Calculated properties

According to PBE0@PBE, orthorhombic tridymite (SiO2) (C222_1, No. 20) (+1% [100] uniaxial strain) has a calculated band-gap energy of 8.1 eV. In experiments on unstrained SiO2 (amorphous, fused silica), the band gap is 9.0 eV (298 K).
According to PBEsol, Ga2Al2PSb3 (Amm2, No. 38) (1.5 GPa) has a calculated band-gap energy of 0.2 eV.
According to PBE+D3(BJ), Nb3Ta3Br16 (Cm, No. 8) (under biaxial strain of +1% in the (001) plane) has an E_strain of 1.781 meV per atom and an average in-plane normal stress (+ tensile, − compressive) of 1.208 GPa.
According to HSE06@PBE, SnPbBr2I2 (Pm, No. 6) has a calculated smallest valence-to-conduction band gap at the same k-point of 2.438 eV.
According to PBEsol, YMg2CSb (P4/mmm, No. 123) (remark: without LO-TO splitting) has a highest phonon wavenumber at q = 0 (without LO–TO splitting) of 517 cm^-1.
At the PBEsol level, Hg2SSe (R3m, No. 160) (remark: without LO-TO splitting) shows a highest phonon wavenumber at q = 0 (without LO–TO splitting) of 244 cm^-1.
According to GFN1-xTB (tight binding), AlInPAs (R3m, No. 160) ([1-100]–[0001] shear strain: +6.75%) (remark: without LO-TO splitting) has a highest phonon wavenumber at q = 0 (without LO–TO splitting) of 382 cm^-1.
At the revPBE level, Co2GeSi (P2_1, No. 4) (-1.5% strain along the [001] axis, no transverse cell relaxation) shows a density of states within about 0.4 eV of the Fermi energy of 0.423 states/eV per atom.
According to r2SCAN, LuScO3 (R3c, No. 161) has a relative energy E_rel (reference: R32 ordering) of -16.48 meV per atom.
According to LDA, HfZrTi2N4 (C2/m) (remark: doubtful: it includes the strain energy of another functional's geometry) has an E_f of -2.4 eV/atom.
According to PBE, K2Na3Ag3Se4 (Cm) (+2% biaxial strain in the (001) plane) has an electron effective mass of 0.25 m_e.
According to PBEsol, Sn4SiGe3 (P3m1, No. 156) (under biaxial strain of +3% in the (0001) plane) has an average volume per atom of 29 A^3/atom.
At the PBEsol level, ReSr3H7 (P6_3/mmc, No. 194) shows an average volume per atom of 15 A^3/atom.
At the rev-vdW-DF2 level, MoWSe2Te2 (P3m1, No. 156) ((0001)-plane biaxial strain: +2%, cell clamped out of plane) shows an average distance from each atom to its closest neighbor of 2.628 Å, a shortest bond length from Se to its first coordination sphere of 2.573 Å and a longest Se–neighbour distance in the first coordination sphere of 2.578 Å.
At the PBE level, C15 Cr2Nb (under biaxial strain of -2% in the (111) plane) shows a cell length a of 6.900 Å, a mass density of 7.972 g cm⁻³, an average distance from each atom to its closest neighbor of 2.556 Å, a shortest bond length from Nb to its first coordination sphere of 2.824 Å, a longest Nb–neighbour distance in the first coordination sphere of 3.067 Å and a perpendicular strain ε_⊥ along the (111) normal of 2.166 %. When unstrained Cr2Nb (C15, Fd-3m) is measured, the density is 7.7 g/cm³ (298 K). When unstrained Cr2Nb (Fd-3m) is measured, a = 6.974 Å (diffraction).
According to rVV10, NiCu (R-3m, No. 166) (in the PdNi lattice) has a net magnetic moment μ of 0.1 μ_B/atom.
According to SevenNet-l3i5 (machine-learned potential), NiCoIrMo (Pmmm, No. 47) has a modulus of rigidity (Hill average) of 92.20 GPa, a modulus of elasticity (Hill average) of 247.8 GPa, a VRH Poisson's ratio of 0.344, a longitudinal acoustic velocity (polycrystalline average) of 5.433 km/s, a transverse acoustic velocity v_T in polycrystalline form of 2.651 km/s and a Debye temperature from elastic wave velocities of 378.6 K.
According to PBE+U, NiFe3Cs4F12 (Im-3m, No. 229) has an average volume per atom of 16 A^3/atom.
According to BLYP, GeSi2O6 (C222, No. 21) has a calculated smallest valence-to-conduction band gap at the same k-point of 4.651 eV.
At the SCAN level, Al3PAs2 (I-4m2) shows an average volume per atom of 22 A^3/atom.
According to rigid-ion Morse (force field), SnZrBa2O6 (P4/mmm, No. 123) has a modulus of rigidity (Hill average) of 99.10 GPa, a modulus of elasticity (Hill average) of 248.2 GPa, a c11 of 324.9 GPa, a c12 of 88.80 GPa, a c13 of 90.37 GPa and a c33 of 315.0 GPa.
According to PBEsol, Ga2CoFe (P2_1, No. 4) has an average volume per atom of 12 A^3/atom.
At the LDA level, TiSi (Cmmm, No. 65) shows a density of states within about 0.2 eV of the Fermi energy of 0.597 states/eV per atom.
At the PBE level, Sn3WS8 (R-3m, No. 166) (under biaxial strain of -2.4% in the (0001) plane) shows a density of states within about 0.4 eV of the Fermi energy of 0.391 states/eV per atom.
According to PBEsol, Na2SO4-V ((001)-plane biaxial strain: +3%, cell clamped out of plane) has an electron effective mass of 0.53 m_e.
According to PBEsol, NiPt (R-3m) has a mass density of 16.18 g cm⁻³, an average distance from each atom to its closest neighbor of 2.605 Å, a cell length a of 2.678 Å, a unit-cell parameter c of 12.58 Å and an average distance from the Pt site to its 12 nearest neighbors of 2.642 Å.
At the PET-OMat-S (machine-learned potential) level, Al2Li2SiGe3O12 (P1, No. 1) shows an average volume per atom of 11 A^3/atom.
According to PBE+D3(BJ), Ga3InSe2S2 (P3m1, No. 156) (under biaxial strain of +3.6% in the (0001) plane) has a cell length a of 3.889 Å, a unit-cell parameter c of 15.55 Å, a mass density of 4.452 g cm⁻³, an average distance from each atom to its closest neighbor of 2.494 Å, a shortest bond length from Se to its first coordination sphere of 2.514 Å and a longest Se–neighbour distance in the first coordination sphere of 2.518 Å.
According to GLLB-SC, SnPbF2Br2 (P4mm, No. 99) (in the PbSnF2Cl2 lattice) has a hole effective mass m_h* harmonically averaged over directions of 1.274 m_e.
At the PBE level, AlAgPt2Mo12 (P2/m, No. 10) shows a shortest bond length from Al to its first coordination sphere of 2.759 Å and a longest Al–neighbour distance in the first coordination sphere of 2.791 Å.
According to PBE, Al4Ga4NP7 (Cm, No. 8) has an E_f of -0.5 eV/atom.
At the PBEsol level, PbHfO3 (I4/m) shows an electron effective mass of 0.38 m_e.